Calculated properties

- orthorhombic CdAlInO4 [Imma]: HSE06 mean atomic volume 12 Å3/atom
- cubic AlB3N4 [P-43m], +3% strain applied along the [111] axis: LDA mean atomic volume 7 Å3/atom
- orthorhombic Zr2ZnIn [Pmmm]: LDA mean atomic volume 19 Å3/atom
- LaAg4In [F-43m]: HSE06 mean atomic volume 21 Å3/atom
- tetragonal AISe: r2SCAN mean atomic volume 28 Å3/atom [experiment: volume = 27.27 Å³/atom (diffraction)]
- rhombohedral ordered Sn0.5Ge0.5Se0.5Te0.5 [R3m]: PET-OMAD-S (machine-learned potential) mean atomic volume 26 Å3/atom
- rhombohedral Pd3Au [R-3m]: PET-OMat-S (machine-learned potential) mean atomic volume 16 Å3/atom
- YInGa2N4 [I-4], -2.4% biaxial strain in the (001) plane: PET-OMat-S (machine-learned potential) mean atomic volume 14 Å3/atom
- trigonal CaMgRh2Ge2 [P-3m1]: AM05 mean atomic volume 18 Å3/atom
- tetragonal lithium tetraselenophosphate [I-42m]: LDA+U mean atomic volume 21 Å3/atom
- cubic aluminium monotelluride [Fm-3m], +1.5% strain applied along the [001] axis: PET-OMAD-S (machine-learned potential) mean atomic volume 24 Å3/atom
- BiS2 [C2/c]: vdW-DF3-opt1 mean atomic volume 25 Å3/atom
- SrCaSF2 [I4mm], 1 + 1 superlattice: r2SCAN+D4 mean atomic volume 18 Å3/atom
- orthorhombic Ge7C3 [Imm2]: r2SCAN+rVV10+SOC mean atomic volume 16 Å3/atom
- monoclinic Fr2Li3I4Br [C2/m]: SOGGA mean atomic volume 36 Å3/atom
- cubic ZrNi4Ga [F-43m]: HSE06 mean atomic volume 13 Å3/atom